Simulation summary

Q: What does SevenNet-0 (machine-learned potential) give for HfV2N3 [P-3m1]?
A: The average volume per atom is 9.6 Å^3/atom.

Task: estimate the SevenNet-l3i5 (machine-learned potential) result for breithauptite (NiSb) [P63/mmc] (remark: without LO-TO splitting).
Answer: highest Γ-point phonon frequency 234 cm⁻¹

Task: estimate the DFT (PBEsol) result for K [Im-3m] (-1.6% biaxial strain in the (110) plane).
Answer: ρ 0.932 g/cm³, mean nearest-neighbour distance 4.446 Å, shortest K–neighbor distance in the first coordination shell 4.446 Å, maximum first-shell bond length around potassium 4.535 Å and out-of-plane strain normal to (110) 1.334 %
When unstrained K (Im-3m) is measured, the density is 0.862 g/cm³ (at STP).

Q: What does DFT (PBE) give for rock salt potassium hydride?
A: The calculated minimum direct band gap is 3.438 eV.

Q: What does DFT (PBEsol) give for Nb4Ru2CN [P-3m1]?
A: The average volume per atom is 13.5 Å^3/atom.

Task: estimate the PBE+D4 result for ZnCS3 [R-3c].
Answer: effective mass of electrons 0.43 m0

Task: estimate the PET-OMAD-S (machine-learned potential) result for the mercury zinc sulfide HgZnS2 [R3m, no. 160].
Answer: C44 21.06 GPa, ν_H 0.345, aggregate compressional wave velocity V_P 3.924 km/s, polycrystalline shear wave velocity 1.909 km/s and Θ_D (elastic) 227.6 K

Task: estimate the PET-OMAD-S (machine-learned potential) result for lucabindiite (KAs4O6Cl).
Answer: average volume per atom 18.0 Å^3/atom
In experiments on KAs4O6Cl (P6/mmm), the volume is 17.68 Å³/atom (diffraction).